[GGA-PBEsol] Pt2NiAg, (11-20) thin film, thickness ≈ 8 Å, Cu substituted for the outermost Ag: N(E) within ~0.2 eV of EF = 1.389 states/eV per atom, spin polarization near EF = -50.45 %, maximum spin magnetic moment on a single atom = 0.908 μ_B
[PBEsol+D3] Mg3CdHgSeTe4 [P1]: volume per atom = 31.7 Å^3/atom
[PET-OMat-S (machine-learned potential)] VW3Pd2 [P4mm]: volume per atom = 15.4 Å^3/atom
[HSE12s] full-Heusler Sr2AuBi, (110) surface plane, t_film = 5.6 Å: ionization potential = 3.20 eV
[GGA-PBEsol] Co4PtNi4 [I4/mmm], (110) surface, 10.6 Å film: N(E) within ~0.2 eV of EF = 1.109 states/eV per atom, spin polarization near EF = -70.01 %, maximum spin magnetic moment on a single atom = 1.938 μ_B
[PET-MAD-S 1.6 (machine-learned potential)] CaPtGa [P-6m2]: volume per atom = 21.8 Å^3/atom [experimental value: CaPtGa (Pnma): volume 20.14 Å³/atom (diffraction)]
[vdW-DF-cx] YPd3Au4 [Immm] (remark: doubtful: it includes the strain energy of another functional's geometry): E_form = -0.47 eV/atom
[DFT-LDA] SnGeSeTe [P3m1]: computed largest Eg near the Fermi energy = 0.325 eV, computed electronic gap between occupied and empty levels = 0.325 eV
[r2SCAN meta-GGA] Sn5Ge5Si6 [P1], indium replacing tin (site 1 of 5), 1/10 substitution: cell length a = 4.076 Å, b-axis length = 7.235 Å, cell length c = 14.23 Å, mean dopant-site bond length (CN = 4) = 2.596 Å, atomic volume change ΔΩ/Ω0 = -0.394 %
[HSE06 hybrid DFT] Sr2IrBiO6 [P-1] (remark: not the ground state; doubtful): E_form = -1.69 eV/atom
[r2SCAN meta-GGA] Pt3Pd3GeSi2 [P3], neutral platinum-on-palladium antisite, simulation box of 27 atoms: average outward displacement of the defect's nearest neighbors = -0.010 Å, maximum host-atom displacement = 0.111 Å
[r2SCAN meta-GGA] VPtGa [I4mm]: N(E) within ~0.4 eV of EF = 0.741 states/eV per atom